Calculated properties

- CrB-type ZrAl(112) slab: r2SCAN+rVV10 E_vac − E_F 3.98 eV
- CuBC4N4 in P-43m: rev-vdW-DF2 mean atomic volume 15.8 Å3/atom
- Ti3SiO(131) slab in Cmcm: DFT (r2SCAN) surface formation energy 1.94 J m-2
- Cd4Se3S in Pmn2_1, gap: HSE06, wavelength: 248, period: 100, width: 30, height: 300: Meep, on r2SCAN+rVV10 with the gap of HSE06 TM transmittance of the wire-grid polarizer at 248 nm 16 %
- Rb3GdBr6 in C2: DFT (r2SCAN) (remark: the magnetic order is undecided) maximum on-site magnetic moment 6.97 μB, saturation magnetization 0.18 T, E(lowest non-FM order) − E(FM) 0.0 meV per magnetic atom
- Pt2InTe3 in P-3m1: r2SCAN+rVV10 signed spin polarisation of the current (majority +, minority −) 0.00 %, v_F (rms) 5.65 10⁵ m/s, lowest intraband plasma frequency over all polarization directions 2.46 eV, bulk resistivity times mean free path, ρ_0λ 33.8 10⁻¹⁶ Ω m², ρ × λ (best axis) 29.1 10⁻¹⁶ Ω m², product of bulk resistivity and mean free path along the least favourable axis 50.1 10⁻¹⁶ Ω m²
- SiTe2 in P-3m1: Eliashberg theory (on r2SCAN's linear response, with PBEsol's spin-orbit correction) relative spread of the superconducting gap over the Fermi surface (r2SCAN, with any SOC correction) 26 %, clean-limit λ_L (r2SCAN, SOC-corrected where applicable) 84 nm, ξ_clean (r²SCAN, incl. spin-orbit coupling correction, if any) 91 nm, λ × mean-squared phonon energy from r2SCAN (SOC correction included, if any) 220 meV², logarithmic average phonon frequency ω_log in r2SCAN, including any spin-orbit correction 10.3 meV
- CoOs3 in Pm-3m: r2SCAN+DMFT at 600 K with a fixed double counting, paramagnetic, with an assumed rate for phonons (remark: with mostly assumed scattering) ρ_DMFT(600 K) 10 micro-ohm cm, S (DMFT, 600 K) -4.7 μV K⁻¹
- ScRhTe in F-43m: hybrid DFT (HSE06) mean atomic volume 20.4 Å3/atom
- KInTe2 in I4/mcm: hybrid DFT (HSE06) computed bandgap 1.76 eV
- Pt3Te2 in Cmcm: r2SCAN+rVV10 G 17 GPa, modulus of elasticity in tension 50 GPa
- Th2Se2S in R-3m: DFT (r2SCAN) first peak position above the first inflection point 3.2 eV
- CaNi4In6 in P-6m2: DFT (r2SCAN) magnetic moment 0.00 Bohr magnetons per atom
- SrBi2O6 in P-31m: PBEsol, with HSE06's band energies μ(m*_DOS/m_0)^(3/2) for electrons 21 cm²/Vs, electron mobility along the c axis of a tetragonal, trigonal or hexagonal crystal 51 cm²/Vs
- m-LaNbO4: r2SCANh mean atomic volume 13.9 Å3/atom [measured: volume = 13.85 Å³/atom (diffraction)]
- HoFeO3 perovskite: r2SCAN+U heat of formation -2.91 eV per atom [measured: formation enthalpy = -1364 kJ/mol (298.15 K, solid-state electrochemical cells and DSC)]
- Pb4ZrTi3O12 in I4mm: r2SCANh static dielectric constant ε_0 67.0 [measured: PbZr0.25Ti0.75O3 (alloy, tetragonal perovskite, P4mm): static permittivity = 300 (at 1 kHz, sputtered film on Pt/Ti/Si)]
- beta-NaGaO2: r2SCAN's bands fitted to HSE06's (with spin-orbit coupling) HSE06 band gap of the underlying bands, including spin–orbit coupling 4.69 eV
- sphalerite-type CdSe(100) slab: DFT (r2SCAN) surface formation energy 0.47 J m-2
- PrPd4Sb2(201) slab in P4_2/mnm: DFT (r2SCAN) E_vac − E_F 4.24 eV
- Zr2Ir(100) slab in I4/mcm: DFT (r2SCAN) surface formation energy 1.96 J m-2
- Gd3ScO6 in Ia-3, temperature: 300: Boltzmann equation in PET-OMat, on a structure that the potential relaxed and DFT didn't average fractional linewidth Γ/ω at T = 300 K from the phonon BTE with an ML potential 2.95 %, wave-like tunneling fraction of κ_L at 300 K from the Boltzmann transport equation with a machine learning potential 12.02 %, 4-phonon scattering normalised by total scattering for heat-transporting modes at 300 K (phonon Boltzmann equation, MLFF) 3.2 %, phonon MFP at 50% of cumulative κ_L at 300 K from the Boltzmann transport equation with an MLIP 61.7 nm
- perovskite YScO3: hybrid DFT (HSE06) computed bandgap 6.34 eV [measured: YScO3 (amorphous): band gap = 6.0 eV (film)]
- TiMn2Al5 in I4/mmm: DFT (r2SCAN) calculated density 4.18 g/cm3, ΔE vs. competing phases -7 meV atom⁻¹, cohesive energy (E_coh) 4.03 eV per atom, DOS(E_F) 0.28 per eV per atom